Calculated properties

## bismuth oxyselenide (Bi₂O₂Se) in #139
LDA+SOC results
calculated maximum gap around the Fermi energy: 0.282 eV
calculated highest occupied to lowest unoccupied eigenvalue gap: 0.282 eV

## K₃Ta₂NbO₉ in #65, Fᵢ[0] defect, 30-atom cell
HSE results
calculated maximum gap around the Fermi energy: 2.962 eV
calculated highest occupied to lowest unoccupied eigenvalue gap: 2.962 eV
net μ_spin per cell: 1 μ_B
largest atomic spin magnetic moment: 0.727 μ_B

## zinc-blende aluminium phosphide
optB88-vdW results
calculated maximum gap around the Fermi energy: 1.693 eV
calculated highest occupied to lowest unoccupied eigenvalue gap: 1.693 eV
experiment: band gap 2.52 eV (zincblende, 300 K, indirect)

## Hf2Pt3S7Se3, neutral Pt-on-Hf antisite (next to 1 S and 5 Se) in a sheet, 30-atom cell
HSE results
calculated maximum gap around the Fermi energy: 1.677 eV
calculated highest occupied to lowest unoccupied eigenvalue gap: 1.677 eV

## Al₂BAs₃ in #44, P_As defect (next to 2 Al and 2 B), 1 in 27
DD-RSH-CAM results
calculated maximum gap around the Fermi energy: 1.404 eV
calculated highest occupied to lowest unoccupied eigenvalue gap: 1.404 eV

## Tl₃SCl in #12, In_Tl defect (next to 3 S), 1 in 18
HSE results
calculated maximum gap around the Fermi energy: 0.384 eV
calculated highest occupied to lowest unoccupied eigenvalue gap: 0.384 eV

## SrAlVO₅ in #15, Va_O[0] defect (4-fold site), 32-atom cell
r2SCANh results
remark: doubtful
calculated maximum gap around the Fermi energy: 1.716 eV

## CuBSSe in I212121, P substituting for S, 1 in 8
HISS results
calculated maximum gap around the Fermi energy: 1.528 eV
calculated highest occupied to lowest unoccupied eigenvalue gap: 1.129 eV
net μ_spin per cell: 1 μ_B
largest atomic spin magnetic moment: 0.221 μ_B

## In₂GaAl₂As₅ in #119, Zn_Al defect, 1 in 6
HSE results
calculated maximum gap around the Fermi energy: 1.139 eV
calculated highest occupied to lowest unoccupied eigenvalue gap: 0.000 eV

## TlCdAsBr6 in P312
HSE results
calculated maximum gap around the Fermi energy: 3.074 eV
calculated highest occupied to lowest unoccupied eigenvalue gap: 3.074 eV

## Li₅HF₄ in #166
B1WC results
calculated maximum gap around the Fermi energy: 6.499 eV
calculated highest occupied to lowest unoccupied eigenvalue gap: 6.499 eV

## MgCd₂Se₃ in #12, As_Se defect (next to 5 Cd and 1 Mg), 1 in 18
HSE results
calculated maximum gap around the Fermi energy: 0.504 eV
calculated highest occupied to lowest unoccupied eigenvalue gap: 0.000 eV

## Pb4S3Se in P-1, neutral Se-on-S antisite (site 2 of 4), 32-atom cell
DD-PBE0 results
calculated maximum gap around the Fermi energy: 0.658 eV
calculated highest occupied to lowest unoccupied eigenvalue gap: 0.658 eV

## Mg₂MoInO₆ in #146, Ca_Mg defect (site 1 of 2), 1 in 8
PBE0-1/3 results
remark: doubtful: the run may have ended in a false, metastable or unconverged electronic or spin state
calculated maximum gap around the Fermi energy: 1.885 eV
calculated highest occupied to lowest unoccupied eigenvalue gap: 0.000 eV

## arsenic selenide (As₂Se₃) in #12, Ti_As defect (6-fold site), 12.5% Ti
r2SCANh results
remark: doubtful
calculated maximum gap around the Fermi energy: 0.606 eV
experiment: undoped As2Se3 (amorphous): optical gap 1.76 eV (300 K, liquid quenched)

## BaCu₂O₂ in #141, Sc_Ba defect, 1 in 6
HSE results
calculated maximum gap around the Fermi energy: 1.931 eV
calculated highest occupied to lowest unoccupied eigenvalue gap: 0.000 eV

## 1T-platinum(IV) sulfide in #164
DFT-LDA results
calculated maximum gap around the Fermi energy: 0.472 eV
calculated highest occupied to lowest unoccupied eigenvalue gap: 0.472 eV
experiment: band gap 0.7 eV (powder, quoted from Hulliger)

## MgGeNb₂O₈ in #8
HSE results
calculated maximum gap around the Fermi energy: 4.818 eV
calculated highest occupied to lowest unoccupied eigenvalue gap: 4.818 eV

## Rb₂PdO₂ in #71
DD-RSH-CAM results
calculated maximum gap around the Fermi energy: 4.899 eV
calculated highest occupied to lowest unoccupied eigenvalue gap: 4.899 eV

## InGaN2 in Pc
HSE results
calculated maximum gap around the Fermi energy: 1.622 eV
calculated highest occupied to lowest unoccupied eigenvalue gap: 1.622 eV
experiment: In0.5Ga0.5N (alloy, wurtzite, P63mc): band gap 1.75 eV (film, 295 K, optical absorption)

## AgRhGeS₄ in #74, v_Rh[0] defect, 28-atom cell
AM05 results
calculated maximum gap around the Fermi energy: 0.555 eV
calculated highest occupied to lowest unoccupied eigenvalue gap: 0.000 eV

## double perovskite Ca₂FeOsO₆ in #14, Ta_Os defect, 1 in 4
TM results
remark: doubtful
calculated maximum gap around the Fermi energy: 0.223 eV
calculated highest occupied to lowest unoccupied eigenvalue gap: 0.223 eV
experiment: undoped Ca2FeOsO6 (P21/c): band gap 1.2 eV

## potassium niobium oxide (KNbO₃) in #99, Ni_Nb defect, 25% Ni
GGA-PBEsol results
remark: doubtful: the moment doesn't fit the electron count, so bands are partly filled on this k-mesh
calculated maximum gap around the Fermi energy: 1.107 eV
calculated highest occupied to lowest unoccupied eigenvalue gap: 0.000 eV

## BeAg2SiSe4 in I-4, Mn substituting for Ag (site 1 of 2), 25% Mn
PBEsol+U results
remark: doubtful: the moment doesn't fit the electron count, so bands are partly filled on this k-mesh
calculated maximum gap around the Fermi energy: 1.076 eV
calculated highest occupied to lowest unoccupied eigenvalue gap: 0.000 eV

## stannite-type Cu₂ZnSiTe₄
HSE results
calculated maximum gap around the Fermi energy: 1.160 eV
calculated highest occupied to lowest unoccupied eigenvalue gap: 1.160 eV
experiment: band gap 1.47 eV (tetragonal)

## BiSbOS2 in P4/nmm, P substituting for S (1-fold site), 5% P
HSE06+D3(BJ) results
remark: doubtful
calculated maximum gap around the Fermi energy: 0.506 eV

## Y₂Sc₃InN₆ in #5, As_N defect (site 1 of 3), 1 in 18
HSE results
calculated maximum gap around the Fermi energy: 1.309 eV
calculated highest occupied to lowest unoccupied eigenvalue gap: 1.309 eV

## FrTl3I4 in Cmmm, Cd substituting for Tl (site 1 of 2), 1 in 12
HSE results
calculated maximum gap around the Fermi energy: 1.749 eV
calculated highest occupied to lowest unoccupied eigenvalue gap: 0.953 eV
net μ_spin per cell: 1 μ_B
largest atomic spin magnetic moment: 0.536 μ_B

## MgVO₃ in #63, Se_O defect (2-fold site), 1 in 18
B3PW91 results
calculated maximum gap around the Fermi energy: 3.329 eV
calculated highest occupied to lowest unoccupied eigenvalue gap: 3.329 eV
net μ_spin per cell: 6 μ_B
largest atomic spin magnetic moment: 1.085 μ_B

## BiAlB₂O₆ in #5, Ge_Al defect, 1 in 4
PBE0 results
calculated maximum gap around the Fermi energy: 3.891 eV
calculated highest occupied to lowest unoccupied eigenvalue gap: 2.014 eV
net μ_spin per cell: 1 μ_B
largest atomic spin magnetic moment: 0.197 μ_B

## TiVO₄ in #11, P_O defect (site 4 of 4), 1 in 16
PBEsol+U results
remark: doubtful
calculated maximum gap around the Fermi energy: 0.948 eV

## SC16 GaAs in Pa-3, P substituting for Ga, 1 in 16
HISS+SOC results
calculated maximum gap around the Fermi energy: 0.578 eV
calculated highest occupied to lowest unoccupied eigenvalue gap: 0.578 eV
experiment: undoped GaAs (phase not stated): band gap 1.4 eV (cesiated surface)